Computed values

BN [Fmm2, orthorhombic], two-dimensional structure, 1L nanosheet by rev-vdW-DF2 (remark: without LO-TO splitting) -> highest zone-center phonon frequency 1349 cm-1
Cd4HgS5 [I-4m2] by GGA-PBE (remark: without LO-TO splitting) -> highest zone-center phonon frequency 275 cm-1
BiSbSe2Te [P2/m] by DFT-LDA (remark: without LO-TO splitting) -> highest zone-center phonon frequency 180 cm-1; vs lab value: BiSbSe2Te (alloy, R-3m): highest zone-centre phonon 186.6 cm⁻¹ (5 K, Raman)
Fe₂CoNi [Cm, monoclinic] by EAM (force field) (remark: without LO-TO splitting) -> highest zone-center phonon frequency 295 cm-1
NbMoN₂ [P3m1, trigonal] by PET-MAD-S 1.6 (machine-learned potential) (remark: without LO-TO splitting) -> highest zone-center phonon frequency 584 cm-1
CoZn [P6₃/mmc, hexagonal] by PET-OMat-S (machine-learned potential) (remark: without LO-TO splitting) -> highest zone-center phonon frequency 267 cm-1
ZrTi₂SnTe₈ [P2/m, monoclinic] by PBE+D3(BJ) (remark: without LO-TO splitting) -> highest zone-center phonon frequency 237 cm-1
Pt2GeSi [Pmc21] by GGA-PBE (remark: without LO-TO splitting) -> highest zone-center phonon frequency 370 cm-1
Zr₄CAs₄ [I4/mmm, tetragonal] by PET-OMAD-S (machine-learned potential) (remark: without LO-TO splitting) -> highest zone-center phonon frequency 330 cm-1
LiSbSe₂ [P4/nmm, tetragonal] by PBE+D3(BJ) (remark: without LO-TO splitting) -> highest zone-center phonon frequency 254 cm-1
WGeSi [I4mm] by SevenNet-l3i5 (machine-learned potential) (remark: without LO-TO splitting) -> highest zone-center phonon frequency 411 cm-1
TaW₂Mo₂ [Fmm2, orthorhombic] by EAM (force field) (remark: without LO-TO splitting) -> highest zone-center phonon frequency 260 cm-1
Ni3Al2Sb2 [Cm] by PET-OMat-S (machine-learned potential) (remark: without LO-TO splitting) -> highest zone-center phonon frequency 299 cm-1
Li₂NbBiO₆ [R3̄, rhombohedral] by MACE-MPA-0 (machine-learned potential) (remark: without LO-TO splitting) -> highest zone-center phonon frequency 711 cm-1
Rb₃PtO₂ [P4₂/mnm, tetragonal] by SevenNet-0+D3(BJ) (machine-learned potential) (remark: without LO-TO splitting) -> highest zone-center phonon frequency 601 cm-1
ordered Ga₀.₂Al₀.₈As₀.₆Sb₀.₄ [R3m, rhombohedral] by PET-OMat-S (machine-learned potential) (remark: without LO-TO splitting) -> highest zone-center phonon frequency 357 cm-1
CoAgSb₂ [P3̄m1, trigonal] by SevenNet-0 (machine-learned potential) (remark: without LO-TO splitting) -> highest zone-center phonon frequency 152 cm-1
WCrSi₄ [Cmmm, orthorhombic] by DFT-LDA (remark: without LO-TO splitting) -> highest zone-center phonon frequency 470 cm-1
ordered In₀.₅Al₀.₅P₀.₅Sb₀.₅ [P3m1, trigonal] by PET-MAD-S 1.6 (machine-learned potential) (remark: without LO-TO splitting) -> highest zone-center phonon frequency 338 cm-1
TiCrN₂ [P4/mmm, tetragonal] by MACE-MPA-0 (machine-learned potential) (remark: without LO-TO splitting) -> highest zone-center phonon frequency 415 cm-1
PtPdZn2 [Cmcm] by PET-OMAD-S (machine-learned potential) (remark: without LO-TO splitting) -> highest zone-center phonon frequency 218 cm-1
ThRu₂Ge₂ [I4/mmm, tetragonal] by PET-OMat-S (machine-learned potential) (remark: without LO-TO splitting) -> highest zone-center phonon frequency 279 cm-1
K₅Ca₂Bi₃ [I4/mmm, tetragonal] by PET-OMAD-S (machine-learned potential) (remark: without LO-TO splitting) -> highest zone-center phonon frequency 168 cm-1
HgGeSe₂ [Pmn2₁, orthorhombic] by GGA-PBEsol (remark: without LO-TO splitting) -> highest zone-center phonon frequency 253 cm-1
Ru2GaP [P21] by GGA-PBEsol (remark: without LO-TO splitting) -> highest zone-center phonon frequency 441 cm-1
ordered Ga₀.₂Al₀.₈P₀.₈As₀.₂ [R3m, rhombohedral] by GGA-PBEsol (remark: without LO-TO splitting) -> highest zone-center phonon frequency 466 cm-1
ordered NbW₀.₅Mo₀.₅ [Cmmm, orthorhombic] by GGA-PBEsol (remark: without LO-TO splitting) -> highest zone-center phonon frequency 245 cm-1
TiNbCN [P4/mmm] by PET-MAD-S 1.6 (machine-learned potential) (remark: without LO-TO splitting) -> highest zone-center phonon frequency 541 cm-1
TaNbSi [P3m1] by MACE-MPA-0 (machine-learned potential) (remark: without LO-TO splitting) -> highest zone-center phonon frequency 304 cm-1
ScAlO₃ [R3c, rhombohedral] by rigid-ion Morse (force field) (remark: without LO-TO splitting) -> highest zone-center phonon frequency 827 cm-1
GaAl4As5 [Imm2] by PBE+D3 (remark: without LO-TO splitting) -> highest zone-center phonon frequency 362 cm-1
LaSi₂NbO₈ [I4̄m2, tetragonal] by GGA-PBEsol (remark: without LO-TO splitting) -> highest zone-center phonon frequency 1031 cm-1